DFT results

Formula	Symmetry	Method	Remark	Result	expt.
zinc tin arsenide	P3m1, #156	PET-MAD-S 1.6 (machine-learned potential)	-	single-crystal elastic constant C44 22.91 GPa; Poisson's ratio (Hill) 0.269; aggregate compressional wave velocity V_P 4.192 km/s; S-wave velocity of the polycrystalline material 2.358 km/s; Debye characteristic temperature from elastic data 265.5 K	ZnSnAs2 (I-42d): transverse speed of sound = 2.49 km/s, Debye temperature = 271 K (from data near 4 K, thermal conductivity)
FePtGa2 intermetallic	P4/mmm, #123	PBEsol	-	single-crystal elastic constant C44 77.04 GPa; Poisson's ratio (Hill) 0.376	-
GeC3	P-4m2, #115	PBEsol	-	single-crystal elastic constant C44 267.0 GPa	-
titanium chromium molybdenum nitride (Ti3Cr2MoN6)	P-6, #174	PET-OMat-S (machine-learned potential)	-	single-crystal elastic constant C44 115.4 GPa; maximum zone-centre phonon frequency ω_max of the modelled cell 699.9 cm-1; ΔH_mix relative to TiMoN2 (P-6) and TiCrN2 (P-6) -5.621 meV/atom	-
zirconium ruthenium iron selenide (Zr2RuFeSe2)	R3m, #160	PET-OMat-S (machine-learned potential)	-	single-crystal elastic constant C44 78.00 GPa; Poisson's ratio (Hill) 0.241; aggregate compressional wave velocity V_P 5.225 km/s; S-wave velocity of the polycrystalline material 3.053 km/s; Debye characteristic temperature from elastic data 385.9 K	-
ordered ZrSn0.5Ge0.5O4	I-42m, #121	MACE-MPA-0 (machine-learned potential)	-	single-crystal elastic constant C44 40.85 GPa; maximum zone-centre phonon frequency ω_max of the modelled cell 700.0 cm-1; Poisson's ratio (Hill) 0.353; aggregate compressional wave velocity V_P 6.908 km/s; S-wave velocity of the polycrystalline material 3.289 km/s; Debye characteristic temperature from elastic data 491.2 K	-
HfNbCN	P3m1, #156	SevenNet-l3i5 (machine-learned potential)	-	single-crystal elastic constant C44 125.3 GPa	-
ordered Cd0.4Zn0.6S0.6Te0.4	R3m, #160	SevenNet-l3i5 (machine-learned potential)	-	single-crystal elastic constant C44 15.06 GPa	-
ordered GaP0.25As0.5Sb0.25	R3m, #160	PET-MAD-S 1.6 (machine-learned potential)	-	single-crystal elastic constant C44 34.78 GPa	-
La2Hf3CN4	R-3m, #166	PET-MAD-S 1.6 (machine-learned potential)	-	single-crystal elastic constant C44 138.9 GPa; Poisson's ratio (Hill) 0.212	-
hafnium zirconium vanadium nitride (HfZrVN3)	P3m1, #156	PET-OMat-S (machine-learned potential)	-	single-crystal elastic constant C44 166.0 GPa; Poisson's ratio (Hill) 0.263; aggregate compressional wave velocity V_P 6.665 km/s; S-wave velocity of the polycrystalline material 3.780 km/s; Debye characteristic temperature from elastic data 563.3 K	-
AgAuIn2O4	P-6m2	MACE-MPA-0 (machine-learned potential)	-	single-crystal elastic constant C44 19.56 GPa	-
LiBi intermetallic	P4/mmm, #123	PET-OMat-S (machine-learned potential)	-	single-crystal elastic constant C44 4.89 GPa; Poisson's ratio (Hill) 0.392; aggregate compressional wave velocity V_P 2.469 km/s; S-wave velocity of the polycrystalline material 1.040 km/s; Debye characteristic temperature from elastic data 121.0 K	Debye temperature = 133 K (calorimetric, T^3 term of low-temperature heat capacity in 1 kOe)
ordered Ba0.5Sr0.5ZrO3	I-42m, #121	rigid-ion Morse (force field)	-	single-crystal elastic constant C44 77.80 GPa; Poisson's ratio (Hill) 0.244; aggregate compressional wave velocity V_P 7.080 km/s; S-wave velocity of the polycrystalline material 4.121 km/s; Debye characteristic temperature from elastic data 558.0 K	-
ordered In0.5Ga0.5Sb	P3m1, #156	PBE	doubtful	single-crystal elastic constant C44 18.30 GPa; Poisson's ratio (Hill) 0.261; empirical-model Hv 3.386 GPa; aggregate compressional wave velocity V_P 3.604 km/s; S-wave velocity of the polycrystalline material 2.049 km/s; Debye characteristic temperature from elastic data 210.8 K	-
ordered Hf0.4Zr0.6N	R-3m, #166	PET-MAD-S 1.6 (machine-learned potential)	-	single-crystal elastic constant C44 171.1 GPa; Poisson's ratio (Hill) 0.242	-
titanium molybdenum aluminum carbide (Ti3Mo3Al2C4)	P3m1, #156	PET-OMAD-S (machine-learned potential)	-	single-crystal elastic constant C44 144.3 GPa; Poisson's ratio (Hill) 0.237	-
MgCdSn2O6	R3	SevenNet-l3i5 (machine-learned potential)	-	single-crystal elastic constant C44 42.88 GPa; Poisson's ratio (Hill) 0.317	-
lithium zinc silicide (Li2ZnSi3)	P3m1, #156	PET-OMat-S (machine-learned potential)	-	single-crystal elastic constant C44 43.73 GPa	-
Pb4CdSTe4	R3m	PET-OMat-S (machine-learned potential)	-	single-crystal elastic constant C44 9.70 GPa; Poisson's ratio (Hill) 0.433; aggregate compressional wave velocity V_P 2.457 km/s; S-wave velocity of the polycrystalline material 0.842 km/s; Debye characteristic temperature from elastic data 89.54 K	-
indium aluminum sulfide (InAlS3)	R3c, #161	r2SCAN	-	single-crystal elastic constant C44 33.96 GPa; maximum zone-centre phonon frequency ω_max of the modelled cell 369.1 cm-1; Poisson's ratio (Hill) 0.306; aggregate compressional wave velocity V_P 6.001 km/s; S-wave velocity of the polycrystalline material 3.172 km/s; Debye characteristic temperature from elastic data 391.8 K	-
BaSrZrPbO6	P42/mmc	MACE-MPA-0 (machine-learned potential)	-	single-crystal elastic constant C44 58.96 GPa; maximum zone-centre phonon frequency ω_max of the modelled cell 726.9 cm-1; Poisson's ratio (Hill) 0.273; aggregate compressional wave velocity V_P 5.764 km/s; S-wave velocity of the polycrystalline material 3.220 km/s; Debye characteristic temperature from elastic data 427.2 K	-
CoAgAl2 intermetallic	P4/mmm, #123	PET-OMat-S (machine-learned potential)	-	single-crystal elastic constant C44 61.72 GPa	-
ordered In0.5Al0.125Ga0.375As0.5Sb0.5	R3m, #160	PET-MAD-S 1.6 (machine-learned potential)	-	single-crystal elastic constant C44 24.16 GPa; maximum zone-centre phonon frequency ω_max of the modelled cell 344.2 cm-1; ΔH_mix relative to InGaAsSb (R3m) and InAlAsSb (R3m) 1.042 meV/atom	-